Simulation summary

At the HSE06 level, Ag2HgSnS4 [I-42m] (uniaxial strain ε = -1% along [001]) shows an atomic volume of 25 Å³ per atom.
At the PET-OMAD-S (machine-learned potential) level, SrCaAg2P2 [P-3m1] shows an atomic volume of 21 Å³ per atom.
According to rVV10, ScSiSe3 [R-3] has an atomic volume of 25 Å³ per atom.
At the r2SCAN level, In4P2NSb [P3m1] shows an atomic volume of 25 Å³ per atom.
According to r2SCAN, Mg3ZnO4 [Imm2] (under 8 GPa) has an atomic volume of 11 Å³ per atom.
According to HISS, Zr4CuGa [I422] has an atomic volume of 20 Å³ per atom.
At the PBEsol level, Re3Si [Pm-3n] shows an atomic volume of 14 Å³ per atom.
According to MACE-MPA-0 (machine-learned potential), WMoCuAl9 [P312] has an atomic volume of 15 Å³ per atom.
At the r2SCAN level, yttrium orthoferrite [R-3c] shows an atomic volume of 11 Å³ per atom. In experiments on YFeO3 (Pnma), the volume is 11.19 Å³/atom (diffraction).
According to HSEsol, Ni6Ge2Si [P-6] (remark: doubtful: it relaxed to a cell whose proportions differ from the given one's by over 8%) has an atomic volume of 11 Å³ per atom.
According to r2SCAN, MgZrIrNi [F-43m] has an atomic volume of 16 Å³ per atom.
According to optB88-vdW, Cd2PtAg [Pmmm] has an atomic volume of 18 Å³ per atom.
At the EAM (force field) level, Ag5Cu3 [P4/mmm] shows an atomic volume of 15 Å³ per atom.
At the PBEsol+D3 level, Cd3Hg2S5 [R3m] (uniaxial strain ε = -3% along [0001]) shows an atomic volume of 24 Å³ per atom.
At the PET-OMat-S (machine-learned potential) level, LiMoOsAl [F-43m] shows an atomic volume of 14 Å³ per atom.
According to PBEsol, MgIn2SeS3 [P1] (uniaxial strain ε = +3.6% along [100]) has an atomic volume of 26 Å³ per atom.